Computed values

With r2SCAN with spin–orbit coupling, we obtain for Ra3Ta2O8 (space group R-3m) a r2SCAN+SOC band gap of 4.87 eV. Calculations on rubidium aluminium molybdate (space group No. 164) with r2SCAN with spin–orbit coupling yield a r2SCAN+SOC band gap of 4.36 eV. With r2SCAN with spin–orbit coupling, we obtain for BaAu2S2 (space group I41/amd) a r2SCAN+SOC band gap of 1.74 eV. In experiments on BaAu2S2 (I41/amd), the band gap is 2.49 eV. Calculations on C11H14Ag2I3NS2 (space group P-1) with r2SCAN with spin–orbit coupling yield a r2SCAN+SOC band gap of 2.09 eV. With r2SCAN with spin–orbit coupling, we obtain for C₁₈H₂₄CdN₁₀O₆ (space group No. 2) a r2SCAN+SOC band gap of 3.71 eV. Calculations on YCuSe₂ (space group No. 113) with r2SCAN with spin–orbit coupling yield a r2SCAN+SOC band gap of 1.28 eV. Calculations on Sr2Se3 (space group C2/c) with r2SCAN with spin–orbit coupling yield a r2SCAN+SOC band gap of 1.95 eV. With r2SCAN with spin–orbit coupling, we obtain for Cs₃Ca₂MgCl₉ (space group No. 164) a r2SCAN+SOC band gap of 6.21 eV. With r2SCAN with spin–orbit coupling, we obtain for Cs₂HgGeTe₄ (space group No. 121) a r2SCAN+SOC band gap of 0.50 eV. With r2SCAN with spin–orbit coupling, we obtain for Sr₂HgAsP (space group No. 36) a r2SCAN+SOC band gap of 0.55 eV. With r2SCAN with spin–orbit coupling, we obtain for lithium iodide (space group No. 194) a r2SCAN+SOC band gap of 4.82 eV. In experiments on LiI (Fm-3m), the band gap is 6.4 eV. Calculations on Cs₂TlAsBr₆ (space group No. 225) with r2SCAN with spin–orbit coupling yield a r2SCAN+SOC band gap of 0.56 eV. With r2SCAN with spin–orbit coupling, we obtain for Ba3CaTe4 (space group P2/c) a r2SCAN+SOC band gap of 1.66 eV. Calculations on Cs₄BrCl₃ (space group No. 65) with r2SCAN with spin–orbit coupling yield a r2SCAN+SOC band gap of 5.15 eV. Calculations on K₂SeBr₂F₄ (space group No. 139) with r2SCAN with spin–orbit coupling yield a r2SCAN+SOC band gap of 2.08 eV. With r2SCAN with spin–orbit coupling, we obtain for Rb₂IrH₇ (space group No. 15) a r2SCAN+SOC band gap of 4.15 eV.